crystal	space group	case	theory	remark	result	observed
LaIrNiAs2	Cmme	Al substituting for Ni, 1 in 6	PBE	-	lattice constant a 6.175 Å; lattice constant b 6.176 Å; lattice constant c 9.823 Å; mean distance from the doped site to its 4 nearest neighbours 2.605 Å; change in volume per atom 1.489 %	-
C₂Si	No. 156	-	non-SCC DFTB (tight binding)	-	volume 9.2 Å³/atom	-
Al₂Zn₃S₆	No. 146	-	PBEsol	-	theoretical widest gap near the Fermi level 2.588 eV; theoretical gap between filled and empty levels 2.588 eV	-
iridium diselenide	No. 12	-	r²SCAN+rVV10	-	theoretical band gap 0.00 eV	IrSe2 (Pnma): optical gap 1.0 eV (300 K, direct, approximate)
SnSb₂S₂Te₂	-	2D form, at an in-plane biaxial strain of -0.5%	optB86b-vdW	doubtful	ionization energy 4.55 eV	-
palladium diselenide	No. 205	-	PBEsol	-	energy of formation -0.29 eV/atom	-
Cs2PtH6	Fm-3m	(110) surface, 12.5 Å film	HSE06@PBE	-	theoretical smallest direct gap 4.791 eV	-
AlGa₄PAs₄	No. 8	neutral antisite P on the As sublattice (site 1 of 4), 30-atom supercell, referenced to the pure elements	revPBE+D3(BJ)	doubtful: it includes the strain energy of another functional's geometry	defect formation energy -0.26 eV	-
Al3As2Sb	P3m1	(11-20) surface, 4.1 Å film	PBE	doubtful: it includes the strain energy of another functional's geometry	surface energy 0.52 J/m2	-
AgCl	P63mc	(10-10) surface, 14.6 Å film	PBEsol	-	surface energy 0.00 J/m2	-
AlGaN₂	No. 156	Si on the N site (site 6 of 6), 1/24 substitution	LDA	doubtful: it includes the strain energy of another functional's geometry	substitution energy 6.91 eV	-
Al₃CuNi	No. 156	(112̄0)-oriented surface, 6.1 Å thin film	LDA	-	density of states within about 0.2 eV of the Fermi level 0.357 states/eV per atom	-
zincblende zinc sulfide	No. 216	(110)-oriented surface, 7.6 Å thin film	PBEsol	-	electron affinity 3.58 eV	electron affinity 3.8 eV ((110) face, photoemission ionisation energy minus band gap)
zincblende gallium bismuthide	-	-	vdW-DF-cx	-	theoretical band gap 0.00 eV	-
HfTiN2	P4/mmm	-	WC	doubtful: it includes the strain energy of another functional's geometry	energy of mixing from TiN and HfN in the Fm-3m structure 37.88 meV/atom	-
Ca₂BaF₆	No. 164	-	PBEsol	-	elastic constant C33 120.1 GPa; elastic constant C44 39.11 GPa	-